Calculations on aluminium metaphosphate in P-3c1 with DFT-r2SCAN yield a volume of 12.3 A^3/atom. When it is measured, the volume is 12.20 Å³/atom (293 K, diffraction).
Calculations on Fr3AuS2 in R-3c with r2SCAN+rVV10 yield a volume of 41.2 A^3/atom.
Calculations on strontium metavanadate in C2/m with DFT-r2SCAN yield a volume of 13.1 A^3/atom. Experimentally, SrV2O6 (Pnma) has a volume of 12.49 Å³/atom (diffraction).
Calculations on IKO<sub>6</sub>Rh in P312 with DFT-r2SCAN yield a volume of 15.4 A^3/atom.
Calculations on RbNa2MoO4 in I-42m with r2SCAN+U yield a volume of 16.7 A^3/atom.
Calculations on AuMg<sub>5</sub>Pt<sub>4</sub> in P4/mmm with DFT-r2SCAN yield a volume of 15.8 A^3/atom.
With DFT-r2SCAN, we obtain for Y3ZnIn2 in P-3m1 a volume of 25.3 A^3/atom.
With r2SCAN+rVV10, we obtain for InSb<sub>2</sub>Zn<sub>2</sub> in P-3m1 a volume of 24.5 A^3/atom.
With r2SCAN+rVV10, we obtain for C<sub>2</sub>H<sub>6</sub>Cl<sub>4</sub>STe in P2<sub>1</sub>/c a volume of 16.2 A^3/atom. Experimentally, it has a volume of 16.44 Å³/atom (120 K, diffraction).
Calculations on monoclinic Na2CoPd2O6 in C2/m, No. 12 with r2SCAN+U yield a volume of 11.8 A^3/atom.
Calculations on AsCrOSi in Pmc2<sub>1</sub> with DFT-r2SCAN yield a volume of 16.0 A^3/atom.
With r2SCAN+rVV10, we obtain for Ba<sub>5</sub>Sb<sub>4</sub>Sr in C2/m a volume of 43.3 A^3/atom.
Calculations on Ba<sub>3</sub>In<sub>3</sub>Pt in C2/m with DFT-r2SCAN yield a volume of 35.1 A^3/atom.
With DFT-r2SCAN, we obtain for LaNiSi<sub>3</sub> in I4mm a volume of 16.9 A^3/atom.
With DFT-r2SCAN, we obtain for MoNbRh<sub>6</sub> in P-6m2 a volume of 14.2 A^3/atom.
Calculations on BaGe<sub>2</sub>SrZn<sub>2</sub> in P-3m1 with DFT-r2SCAN yield a volume of 26.0 A^3/atom.